Computed values

[HSE] Tl₂ZrCl₄IBr (space group Cm), biaxially strained by +4.5% in the (001) plane, cell otherwise fixed: theoretical Eg^dir = 3.705 eV
[WC] BaHfSb₂O₈ (space group C2/m): theoretical Eg^dir = 2.667 eV
[HSE] CaMg₂As₂O₈ (space group P3̄): theoretical Eg^dir = 5.698 eV, G_Hill = 28.59 GPa, Hill Young's modulus EH = 76.64 GPa, C11 = 133.5 GPa, C12 = 61.63 GPa, C13 = 54.05 GPa
[GW (G0W0@HSE06)] IrPS (space group P213), +3.6% uniaxial strain along [001], other dimensions held: theoretical Eg^dir = 3.200 eV
[GW (G0W0@HSE06)] Cs₂SrMgBr₆ (space group Fm3̄m): theoretical Eg^dir = 6.789 eV
[DFT-LDA] RbNa₂As (space group R3̄m) (remark: doubtful: the gap is so narrow that the bands may be crossed or inverted): theoretical Eg^dir = 0.090 eV
[HSE] Li2ZnSiS2Se2 (space group C2): theoretical Eg^dir = 3.481 eV
[HISS] CuAl3N2S2 (space group P-4m2): theoretical Eg^dir = 2.692 eV
[r²SCAN+D4] CuBC₄N₄ (space group P4̄3m), [001] axis strained uniaxially by -3%: theoretical Eg^dir = 3.583 eV
[r²SCAN] Cd₄S₂SeTe (space group R3m), uniaxial strain ∥ [11̄00]: +1.5%, transverse dimensions constant: theoretical Eg^dir = 0.305 eV
[HSE] LaZnAsO (space group R3̄m): theoretical Eg^dir = 1.691 eV [expt.: LaZnAsO (tetragonal ZrCuSiAs-type, P4/nmm): band gap 1.5 eV (quoted from earlier work)]
[HSE] Mo₂SSeTe₂ (space group R3m): theoretical Eg^dir = 1.310 eV
[TASK] BaAg₂TiF₈ (space group P2/m): theoretical Eg^dir = 2.482 eV
[HSE] Pb₅SnS₄Se₂ (space group P3̄m1): theoretical Eg^dir = 0.607 eV
[r²SCAN0] ordered GaSe₀.₅S₀.₅ (space group Cm): theoretical Eg^dir = 3.551 eV
[evGW0@r²SCAN] Rb2TlI3 (space group Immm), -1.5% biaxial strain in the (001) plane: theoretical Eg^dir = 5.645 eV